Calculations on ScMg2PO2 in I4/mmm, #139 (at 8 GPa) with GGA-PBEsol yield a V/N of 13 Å³ per atom.
With GGA-PBE, we obtain for ZnMg3O4 in R3m, #160 (-1% biaxial strain in the (0001) plane) a lattice strain Δd/d_0 of the (0001) planes of 0.363 %.
With PBE+D4, we obtain for Li2AuAsTe4 in P-42m, #111 (-2.4% biaxial strain in the (110) plane) a density of states within about 0.2 eV of the Fermi energy of 0.497 states/eV per atom, a ΔE vs. the undeformed cell of 2.110 meV atom⁻¹ and a mean in-plane stress σ_∥ (positive = tensile) of -0.378 GPa.
With SCAN, we obtain for half-Heusler lithium zinc phosphide (+2.25% uniaxial strain along [110], other dimensions held) an electron band mass of 0.33 m_e.
Calculations on hexagonal perovskite rubidium nickel chloride (-2% biaxial strain in the (0001) plane) with HSE yield a magnetic moment of 0.4 μ_B/atom.
Calculations on Zn4SnSiO8 in F-43m (+1.2% shear strain between [110] and [001]) with r²SCAN yield a calculated minimum direct band gap of 2.090 eV.
Calculations on Zn4Mg3O7 in R3m, #160 (R3m order with 29% unlike pairs) with rigid-ion Morse (force field) yield a VRH shear modulus G of 34.29 GPa, an E_Hill of 94.99 GPa, a second-order elastic constant C11 of 206.1 GPa, a second-order elastic constant C12 of 112.0 GPa, a second-order elastic constant C13 of 94.74 GPa and a second-order elastic constant C33 of 223.0 GPa.
Calculations on Ru2YSi2 in I4/mmm, #139 (at 12 GPa) with GGA-PBE yield a V/N of 16 Å³ per atom.
With GGA-PBEsol, we obtain for TiS in P-6m2 (+1% uniaxial strain along [0001]) (remark: doubtful) a density of states within about 0.2 eV of the Fermi energy of 0.182 states/eV per atom.
Experiment gives Si0.5Ge0.5 (diamond-type random alloy, Fd-3m) a highest zone-centre phonon of 490 cm⁻¹ (film, 300 K, Raman scattering). Calculations on SiGe in Cm, #8 (+1.6% biaxial strain in the (010) plane, other dimensions held) with MACE-MPA-0 (machine-learned potential) (remark: without LO-TO splitting) yield a highest optical phonon frequency at Γ of 382 cm^-1.
In experiments on unstrained HfO2 (P21/c), the volume is 11.53 Å³/atom (diffraction). Calculations on rutile HfO2 in P42/mnm (-1.5% biaxial strain in the (001) plane) with LDA yield a V/N of 12 Å³ per atom.
Calculations on Rb2CaNiF6 in R-3m with PBE+U yield a unit-cell parameter a of 6.194 Å and a lattice constant c of 30.94 Å.
Calculations on NaFeO2 (sodium ferrite) in R-3m, #166 (spins alternating (10-11) planes) with LDA yield a magnetic moment of 0.0 μ_B/atom.
With r2SCAN+rVV10, we obtain for ZnHgSTe in R3m, #160 a calculated band gap E_g of 0.0 eV.
Experiment gives InP (F-43m) a bulk modulus of 72.5 GPa. With GFN1-xTB (tight binding), we obtain for wurtzite indium phosphide a bulk modulus B_0 of 68 GPa.
In experiments on CdS (P63mc), the size of the birefringence is 0.018 (single crystal, at 650 nm). With RPBE+D3, we obtain for hawleyite (cadmium sulphide) an optical anisotropy Δn (n_e − n_o) of 0.000.
With SCAN, we obtain for Cu3Zn2Ca in Cmmm, #65 (+3% uniaxial strain along [100], other dimensions held) (remark: doubtful: the k-mesh, or the interpolation on it, may be too coarse) a density of states within about 0.2 eV of the Fermi energy of 0.428 states/eV per atom.
With GGA-PBE, we obtain for InSc2YN4 in P4mm, #99 (at 7.5 GPa) a V/N of 12 Å³ per atom.
With GGA-PBE, we obtain for InAlO3 in R3c, #161 (at 15 GPa) a calculated minimum direct band gap of 2.554 eV.
Calculations on ZnCd3SSe3 in R3m, #160 with PET-OMat-S (machine-learned potential) yield a second-order elastic constant C44 of 15.91 GPa, a Poisson's ratio (Voigt–Reuss–Hill average) of 0.333, a polycrystalline longitudinal sound velocity of 3.785 km s⁻¹, a polycrystalline transverse sound velocity of 1.896 km s⁻¹ and an elastic Debye temperature θ_D of 210.4 K.
With GGA-PBEsol, we obtain for Pd3Co11 in P3m1, #156 (+2.4% biaxial strain in the (0001) plane, other dimensions held) a magnetic moment of 1.4 μ_B/atom.
With LDA, we obtain for Au4Y3 in R-3, #148 a density of states within about 0.4 eV of the Fermi energy of 0.622 states/eV per atom.
Calculations on VTaSi2 in Pmmm with LDA yield a formation energy per atom of -0.3 eV/atom.
Calculations on HgZnIn4O8 in F-43m with vdW-DF-cx (remark: doubtful: it includes the strain energy of another functional's geometry) yield a formation energy per atom of -1.5 eV/atom.